First-principles data

orthorhombic Mo₂C / r2SCAN0 / average volume per atom 12.1 Å³/atom
CuF [F-43m] / revPBE / average volume per atom 15.2 Å³/atom
IrSi₃ [P6₃mc] / HSEsol / average volume per atom 15.0 Å³/atom; vs lab value: volume 13.57 Å³/atom (diffraction)
K2B4O7 [P-1] / HSE06+D3 / average volume per atom 11.7 Å³/atom; vs lab value: volume 11.92 Å³/atom (diffraction)
Bi₂Ca [Cmcm] / OFR2 / average volume per atom 30.1 Å³/atom; vs lab value: volume 30.82 Å³/atom (diffraction)
C15 LuRh2 [Fd-3m] / vdW-DF3-opt2 / average volume per atom 17.0 Å³/atom; vs lab value: volume 17.04 Å³/atom (diffraction)
farringtonite Mg3(PO4)2 [P21/c] / BEEF-vdW / average volume per atom 12.8 Å³/atom; vs lab value: volume 12.18 Å³/atom (diffraction)
pyrite-type ZnS₂ / DFT-PBEsol / average volume per atom 17.0 Å³/atom
Pd2ZrIn [Fm-3m] / BLYP / average volume per atom 19.1 Å³/atom
hexagonal Laves phase Os₂La / revTPSS / average volume per atom 18.8 Å³/atom; vs lab value: Os2La (Fd-3m): volume 19.29 Å³/atom (diffraction)
In₃Ru [P4₂/mnm] / RPBE / average volume per atom 23.8 Å³/atom
B2 RuTi [Pm3̄m] / LAK / average volume per atom 15.0 Å³/atom; vs lab value: volume 14.47 Å³/atom (diffraction)
AuCl₃ [P2₁/c] / HSEsol / average volume per atom 28.6 Å³/atom; vs lab value: volume 26.81 Å³/atom (diffraction)
half-Heusler ZrNiSn [F-43m] / rev-vdW-DF2 / average volume per atom 19.0 Å³/atom; vs lab value: volume 19.04 Å³/atom (diffraction)
V₂Ni₃O₈ [Cmce] / BEEF-vdW / average volume per atom 11.1 Å³/atom; vs lab value: volume 10.70 Å³/atom (299 K, diffraction)
orthorhombic Ag₂SO₄ / BLYP / average volume per atom 16.5 Å³/atom; vs lab value: volume 13.40 Å³/atom (diffraction)
Cu₃KS₂ [C2/m] / DFT (LDA) / average volume per atom 16.4 Å³/atom; vs lab value: volume 18.23 Å³/atom (diffraction)
NaCl-type SrO / vdW-DF2 / average volume per atom 18.3 Å³/atom; vs lab value: volume 17.18 Å³/atom (diffraction)
Pb₄V₂O₂₁Se₆ [Fdd2] / vdW-DF2 / average volume per atom 16.5 Å³/atom; vs lab value: volume 15.07 Å³/atom (296 K, diffraction)
Pb₂VO₈Se₂Cl [P2₁] / rev-vdW-DF2 / average volume per atom 15.8 Å³/atom; vs lab value: volume 15.75 Å³/atom (293 K, diffraction)
pyrite-type OsSe₂ / RPBE / average volume per atom 18.4 Å³/atom; vs lab value: volume 17.52 Å³/atom (diffraction)
HoFeO3 [Pnma] / PBE0 / average volume per atom 11.1 Å³/atom; vs lab value: volume 11.22 Å³/atom (diffraction)
RbSc(SeO3)2 [P63mc] / vdW-DF3-opt2 / average volume per atom 16.3 Å³/atom; vs lab value: volume 16.57 Å³/atom (298 K, diffraction)
langasite-type TaGa₃Ca₃Si₂O₁₄ / SCAN / average volume per atom 12.2 Å³/atom; vs lab value: volume 12.34 Å³/atom (293 K, diffraction)